ScCl₃ (scandium trichloride) [R3̄], lattice fixed to that of FeCl₃ | HSEsol | calculated lowest direct bandgap 4.996 eV
SiC [P-6m2], -2% uniaxial strain along [1-100] | rev-vdW-DF2 (remark: without LO-TO splitting) | ω_max(Γ) 1023 cm^-1; vs experiment: unstrained SiC (3-layer polytype, F-43m): highest zone-centre phonon 795 cm⁻¹ (Raman)
breithauptite (nickel monoantimonide), +2% (0001) biaxial strain, out-of-plane dimension fixed | DFT-PBEsol (remark: without LO-TO splitting) | ω_max(Γ) 252 cm^-1
NbTaS₄ [P2/m], pressure: 1 GPa | DFT (LDA) | calculated band gap 0.00 eV
WNbS₂Se₂ [P3m1] | DFT (LDA) (remark: doubtful: it includes the strain energy of another functional's geometry) | ΔEf -0.93 eV/atom
PbSe (lead monoselenide) [Pm3̄m] | rev-vdW-DF2 (remark: doubtful) | DOS within ~0.2 eV of EF 0.414 states/eV per atom
L10 AuAg [P4/mmm], +3% uniaxial strain along [100], other dimensions held | DFT-PBE | average nearest-neighbor distance ⟨dNN⟩ 2.909 Å | distance from gold to the closest atom in its first coordination shell 2.909 Å | longest Au–neighbour distance in the first coordination sphere 2.997 Å
TlTe (thallium monotelluride) [I4/mcm] | DFT (r2SCAN) | calculated band gap 0.00 eV
SnSi₃CGe₃ [Cm], +2% axial strain in the [100] direction | PET-OMAD-S+D3(BJ) (machine-learned potential) | E(ε) − E(0) 2.935 meV atom⁻¹ | σ (uniaxial, tension positive) 2.391 GPa
TaPtAs₂Br₂ [Pm], +0.5% axial strain in the [010] direction | PBE+D3(BJ) | mean atomic volume 22.4 Å3/atom
B2 TiCu [Pm3̄m] | revTPSS (remark: doubtful: it includes the strain energy of another functional's geometry) | ΔEf -0.05 eV/atom; vs experiment: TiCu (P4/nmm): formation enthalpy -22.25 kJ/mol, or -0.1153 eV/atom (calorimetry)
Ag2H6SeSO10 [P1] | DFT-PBEsol (remark: without LO-TO splitting) | ω_max(Γ) 3168 cm^-1
Y₄AlN₅ [R3̄m] | DFT-PBEsol (remark: doubtful: the gap is so narrow that the bands may be inverted) | mh* (harmonic average over directions) 0.400 m₀
Si₅Ge₃ [P4̄3m], (110) biaxial strain, ε = -3% | B3LYP | calculated lowest direct bandgap 1.089 eV
InAl₂As₃ [P3m1], (0001) biaxial strain, ε = -2% | revPBE+D3(BJ) | E(ε) − E(0) 9.392 meV atom⁻¹ | average in-plane stress (σxx + σyy)/2 (tensile > 0) -3.102 GPa
Ti₄WC₅ [R3̄m], (0001) biaxial strain, ε = -0.8% | LAK | DOS within ~0.2 eV of EF 0.190 states/eV per atom
CsRbSnFI₅ [Imm2] | HSE06@PBE | calculated lowest direct bandgap 1.438 eV
Sr₂HfSnSe₆ [P4/mmm], pressure: 2.5 GPa | DFT-PBEsol | lattice parameter along the a axis 7.260 Å | cell length c 5.112 Å | crystallographic density Dx 5.832 g/cm3 | average nearest-neighbor distance ⟨dNN⟩ 2.763 Å | average Se-site bond length (2 nearest neighbors) 2.563 Å
YIn₂BN₄ [I4/mmm] | DFT-PBEsol | calculated lowest direct bandgap 0.610 eV
Zn6SSe3Te2 [P3m1], at 1.5 GPa | optB88-vdW | mean atomic volume 24.0 Å3/atom
Co₃Au₃Sn₂ [P6̄m2], (0001) biaxial strain, ε = +1.5% | DFT-PBEsol | DOS within ~0.2 eV of EF 1.092 states/eV per atom | degree of spin polarisation around EF -58.28 % | largest atomic spin magnetic moment 1.128 μ_B | E(ε) − E(0) 2.821 meV atom⁻¹ | average in-plane stress (σxx + σyy)/2 (tensile > 0) 1.980 GPa
BaSrZr₂O₆ [P4/mmm], (001) biaxial strain, ε = -1% | PET-OMAD-S (machine-learned potential) | E(ε) − E(0) 3.282 meV atom⁻¹ | average in-plane stress (σxx + σyy)/2 (tensile > 0) -3.745 GPa
LiSbS₂ [P4/mmm] | rSCAN (remark: doubtful: it includes the strain energy of another functional's geometry) | relative energy E_rel (reference: P3̄m1 structure) -22.00 meV atom⁻¹
PbSbAsO₆ [P3̄1c] | DFT-PBEsol | mean atomic volume 13.7 Å3/atom
Nb₂CoFeS₂ [Pm] | PET-OMat-S (machine-learned potential) | GH 34.79 GPa | isotropic Young's modulus in the Voigt–Reuss–Hill (VRH) scheme 96.18 GPa
MgZnO₂ [Cm], Cm-type order, 50% pairs of dissimilar atoms | DFT (LDA) (remark: doubtful: it includes the strain energy of another functional's geometry) | ΔE relative to the Cm ordered structure (56% unlike pairs) 0.969 meV atom⁻¹
Ba₂AlNbO₆ (barium aluminum niobate) [Fm3̄m] | HSEsol | calculated lowest direct bandgap 4.509 eV
TiV₃O₈ [C2/m] | SevenNet-l3i5 (machine-learned potential) | bulk modulus K 219 GPa
ZrHfO₄ [I4̄m2], (001) biaxial strain, ε = +3% | DFT-PBEsol | relative change in the (001) interplanar spacing -3.475 %
PtSi₂C₂Sn [Imm2], +2% axial strain in the [100] direction | optB88-vdW | E(ε) − E(0) 4.744 meV atom⁻¹ | σ (uniaxial, tension positive) 5.364 GPa
GaAlPSb [P2221] | DFT-PBE | calculated band gap 0.44 eV
Al₄P₃As [Cm] | DFT-PBEsol | lowest optical phonon frequency at Γ (imaginary shown as negative) 86.29 cm^-1